First-principles data

Calculations on tetragonal Al3 Ru2 (I4/mmm, no. 139) (5 GPa) with DFT (LDA) yield a density of states within about 0.2 eV of the Fermi level of 0.260 states/eV per atom.
Calculations on monoclinic Ir1 S1 Sb1 (P2$_1$/c, no. 14) with PET-MAD-S 1.6 (machine-learned potential) yield a volume of 19.4 Å³/atom. In experiments on Ir1 S1 Sb1 (Pca21), the volume is 18.23 Å³/atom (diffraction).
Calculations on trigonal Ba1 O6 Pt1 Ru1 (P312, no. 149) with DFT-PBEsol yield a volume of 14.8 Å³/atom.
With vdW-DF, we obtain for tetragonal Cd1 Ga2 Sc4 Zn1 (P4/mmm, no. 123) a density of states within about 0.2 eV of the Fermi level of 0.735 states/eV per atom.
With DFT-r2SCAN, we obtain for trigonal Nb1 Ru4 Ta1 (P$\bar{3}$m1, no. 164) (same cell size and shape as TaNbCo$_4$) a density of states within about 0.4 eV of the Fermi level of 0.767 states/eV per atom.
With MS1, we obtain for CdNbF6 (Fm-3m) (on the lattice of PbNbF6) a theoretical band gap of 0.00 eV.
Calculations on trigonal Ca1 Cu2 Te2 (P$\bar{3}$m1, no. 164) with DFT-HSE06 yield a density of 5.780 g/cm³, a mean distance to the nearest neighbour of 2.764 Å, a lattice constant a of 4.391 Å, a lattice constant c of 7.268 Å and a mean distance from the Te site to its 4 nearest neighbours of 2.669 Å.
With DFT-r2SCAN, we obtain for cubic Mo2 Ta1 (Fd$\bar{3}$m, no. 227) (same cell size and shape as TaCr$_2$) a density of states within about 0.2 eV of the Fermi level of 1.069 states/eV per atom, a shear modulus (Hill average) of 74.08 GPa, a Young's modulus (Hill average) of 212.2 GPa, an elastic constant C11 of 593.9 GPa, an elastic constant C12 of 489.6 GPa and an elastic constant C44 of 93.76 GPa.
With DFT-HSE06, we obtain for monoclinic Fe1 Sb1 Te1 (P2$_1$/c, no. 14) a volume of 19.9 Å³/atom.
With DFT-r2SCAN, we obtain for tetragonal Au1 Mn3 N1 (P$\bar{4}$m2, no. 115) (ε$_{biax}$ = -3% in the (110) plane) a net magnetic moment of 0.00 μB/atom.
Calculations on monoclinic Ag2 Mg1 Se2 Sn1 Te2 (C2, no. 5) with DFT-PBEsol yield a bulk modulus of 46 GPa.
Calculations on MgHgS2 (C2/c) with DFT-PBEsol yield a formation energy of -0.79 eV/atom.